Simulation summary

- B2AsP (space group P3m1, No. 156), 4/4 superlattice: PBEsol Tr(κL)/3 at room temperature 317.6 W/(m K), 300 K lattice thermal conductivity (LTC) transverse to the c axis 428.3 W/(m K), lattice contribution to the c-axis thermal conductivity at room temperature 96.29 W/(m K), average lattice thermal conductivity of the isotopically pure crystal at room temperature 344.4 W/(m K)
- ZnMgSe2 (space group R3m, No. 160), (0001)-plane biaxial strain: +1.5%: r2SCAN Tr(κL)/3 at room temperature 11.73 W/(m K), 300 K lattice thermal conductivity (LTC) transverse to the c axis 12.17 W/(m K), lattice contribution to the c-axis thermal conductivity at room temperature 10.86 W/(m K), average lattice thermal conductivity of the isotopically pure crystal at room temperature 12.42 W/(m K)
- CdMgC2N4 (space group R-3m, No. 166), 1/1 superlattice: PET-OMat-S (machine-learned potential) Tr(κL)/3 at room temperature 3.964 W/(m K), 300 K lattice thermal conductivity (LTC) transverse to the c axis 4.431 W/(m K), lattice contribution to the c-axis thermal conductivity at room temperature 3.029 W/(m K), average lattice thermal conductivity of the isotopically pure crystal at room temperature 3.998 W/(m K)
- Mg3CaTe4 (space group P-43m, No. 215): PET-OMat-S (machine-learned potential) Tr(κL)/3 at room temperature 3.551 W/(m K), average lattice thermal conductivity of the isotopically pure crystal at room temperature 3.625 W/(m K)
- 15R-ZnS (space group R3m): r2SCAN (remark: doubtful: a label or description may not fit the structure that was computed) Tr(κL)/3 at room temperature 33.23 W/(m K), 300 K lattice thermal conductivity (LTC) transverse to the c axis 33.87 W/(m K), lattice contribution to the c-axis thermal conductivity at room temperature 31.95 W/(m K), average lattice thermal conductivity of the isotopically pure crystal at room temperature 36.71 W/(m K) [lab value: ZnS (phase not stated): thermal conductivity 27 W/(m K) (polycrystal, CVD, multispectral grade), thermal conductivity 0.26 W/(cm K), or 26 W/(m K) (300 K); ZnS (wurtzite, P63mc): thermal conductivity 27 W/(m K) (in the basal plane)]
- CsInO2 (space group R3m): PBEsol (remark: doubtful: two programs disagree under PBEsol) Tr(κL)/3 at room temperature 6.346 W/(m K), lattice contribution to the c-axis thermal conductivity at room temperature 4.278 W/(m K), average lattice thermal conductivity of the isotopically pure crystal at room temperature 6.348 W/(m K)
- NaCl-type SrO: PBEsol Tr(κL)/3 at room temperature 11.97 W/(m K), average lattice thermal conductivity of the isotopically pure crystal at room temperature 12.01 W/(m K) [lab value: thermal conductivity 0.12 W/(cm K), or 12 W/(m K) (rocksalt, 298 K)]
- ZnMg3O4 (space group Cmmm, No. 65), (001)-plane biaxial strain: -1%: PET-MAD-S 1.6 (machine-learned potential) Tr(κL)/3 at room temperature 20.25 W/(m K), average lattice thermal conductivity of the isotopically pure crystal at room temperature 21.24 W/(m K)
- AlTe (space group R3m, No. 160), under 4 GPa: PET-MAD-S 1.6+D3(BJ) (machine-learned potential) Tr(κL)/3 at room temperature 12.27 W/(m K), 300 K lattice thermal conductivity (LTC) transverse to the c axis 15.80 W/(m K), lattice contribution to the c-axis thermal conductivity at room temperature 5.222 W/(m K), average lattice thermal conductivity of the isotopically pure crystal at room temperature 13.44 W/(m K)
- Al4GaN5 (space group I4/m, No. 87), +0.5% axial strain in the [001] direction: PET-OMAD-S (machine-learned potential) Tr(κL)/3 at room temperature 24.25 W/(m K), 300 K lattice thermal conductivity (LTC) transverse to the c axis 23.23 W/(m K), lattice contribution to the c-axis thermal conductivity at room temperature 26.29 W/(m K), average lattice thermal conductivity of the isotopically pure crystal at room temperature 24.41 W/(m K)
- ferroelectric NbLiO3 (space group R3c, No. 161): PET-OMat-S (machine-learned potential) Tr(κL)/3 at room temperature 3.401 W/(m K), 300 K lattice thermal conductivity (LTC) transverse to the c axis 3.150 W/(m K), lattice contribution to the c-axis thermal conductivity at room temperature 3.904 W/(m K), average lattice thermal conductivity of the isotopically pure crystal at room temperature 3.405 W/(m K) [lab value: thermal conductivity 4.2 W/(m K) (300 K, may be up to 25% too high), thermal conductivity 4.5 W/(m K) (single crystal, in the basal plane, 300 K), thermal conductivity 4.4 W/(m K) (single crystal, along c, 300 K)]
- LiYPdGe (space group F-43m): r2SCAN Tr(κL)/3 at room temperature 2.201 W/(m K), average lattice thermal conductivity of the isotopically pure crystal at room temperature 2.240 W/(m K)
- Hg3Cd3S4Te2 (space group P3m1, No. 156): r2SCAN (remark: doubtful) Tr(κL)/3 at room temperature 0.792 W/(m K), lattice contribution to the c-axis thermal conductivity at room temperature 0.353 W/(m K), average lattice thermal conductivity of the isotopically pure crystal at room temperature 0.800 W/(m K)
- NaLaTe2 (space group R-3m): r2SCAN Tr(κL)/3 at room temperature 1.877 W/(m K), 300 K lattice thermal conductivity (LTC) transverse to the c axis 2.362 W/(m K), lattice contribution to the c-axis thermal conductivity at room temperature 0.907 W/(m K), average lattice thermal conductivity of the isotopically pure crystal at room temperature 1.897 W/(m K)
- Li3AsSe4 (space group P-43m): r2SCAN Tr(κL)/3 at room temperature 4.396 W/(m K), average lattice thermal conductivity of the isotopically pure crystal at room temperature 4.564 W/(m K)
- LiO (space group P-62m, No. 189), under 3 GPa: PET-OMat-S (machine-learned potential) Tr(κL)/3 at room temperature 5.962 W/(m K), 300 K lattice thermal conductivity (LTC) transverse to the c axis 4.920 W/(m K), lattice contribution to the c-axis thermal conductivity at room temperature 8.047 W/(m K), average lattice thermal conductivity of the isotopically pure crystal at room temperature 5.982 W/(m K)
- Ga3In2P5 (space group I-4m2, No. 119): PET-MAD-S 1.6+D3(BJ) (machine-learned potential) Tr(κL)/3 at room temperature 43.11 W/(m K), 300 K lattice thermal conductivity (LTC) transverse to the c axis 50.01 W/(m K), average lattice thermal conductivity of the isotopically pure crystal at room temperature 44.76 W/(m K)
- AlInN2 (space group R-3m, No. 166), (0001)-plane biaxial strain: +1.2%: PBEsol (remark: doubtful) Tr(κL)/3 at room temperature 9.889 W/(m K), 300 K lattice thermal conductivity (LTC) transverse to the c axis 9.475 W/(m K), lattice contribution to the c-axis thermal conductivity at room temperature 10.72 W/(m K), average lattice thermal conductivity of the isotopically pure crystal at room temperature 9.897 W/(m K)
- Al2PSb (space group R3m, No. 160): PET-OMAD-S+D3(BJ) (machine-learned potential) Tr(κL)/3 at room temperature 24.43 W/(m K), 300 K lattice thermal conductivity (LTC) transverse to the c axis 25.89 W/(m K), lattice contribution to the c-axis thermal conductivity at room temperature 21.53 W/(m K), average lattice thermal conductivity of the isotopically pure crystal at room temperature 24.70 W/(m K)
- wurtzite ZnO (space group P63mc): PBEsol Tr(κL)/3 at room temperature 48.94 W/(m K), lattice contribution to the c-axis thermal conductivity at room temperature 53.06 W/(m K), average lattice thermal conductivity of the isotopically pure crystal at room temperature 54.35 W/(m K) [lab value: thermal conductivity 0.54 W/(cm K), or 54 W/(m K) (wurtzite, approximate value), thermal conductivity 54 W/(m K) (single crystal, along c, 300 K)]
- SnZnCu2S4 (space group I-4, No. 82): PET-OMAD-S (machine-learned potential) Tr(κL)/3 at room temperature 9.957 W/(m K), 300 K lattice thermal conductivity (LTC) transverse to the c axis 9.941 W/(m K), lattice contribution to the c-axis thermal conductivity at room temperature 9.990 W/(m K), average lattice thermal conductivity of the isotopically pure crystal at room temperature 10.12 W/(m K) [lab value: thermal conductivity 4.72 W/(m K) (300 K), thermal conductivity 5.1 W/(m K) (single crystal, 295 K, 3-omega method)]
- InGaN2 (space group P-4m2): PBEsol Tr(κL)/3 at room temperature 91.65 W/(m K), 300 K lattice thermal conductivity (LTC) transverse to the c axis 100.3 W/(m K), average lattice thermal conductivity of the isotopically pure crystal at room temperature 98.22 W/(m K)
- HgRb2O2 (space group I4/mmm, No. 139), (110)-plane biaxial strain: -1%: PET-OMat-S+D3(BJ) (machine-learned potential) Tr(κL)/3 at room temperature 1.812 W/(m K), 300 K lattice thermal conductivity (LTC) transverse to the c axis 1.389 W/(m K), lattice contribution to the c-axis thermal conductivity at room temperature 2.658 W/(m K), average lattice thermal conductivity of the isotopically pure crystal at room temperature 1.817 W/(m K)
- TlNaS2 (space group R-3m, No. 166): r2SCAN Tr(κL)/3 at room temperature 1.406 W/(m K), 300 K lattice thermal conductivity (LTC) transverse to the c axis 1.614 W/(m K), lattice contribution to the c-axis thermal conductivity at room temperature 0.990 W/(m K), average lattice thermal conductivity of the isotopically pure crystal at room temperature 1.407 W/(m K)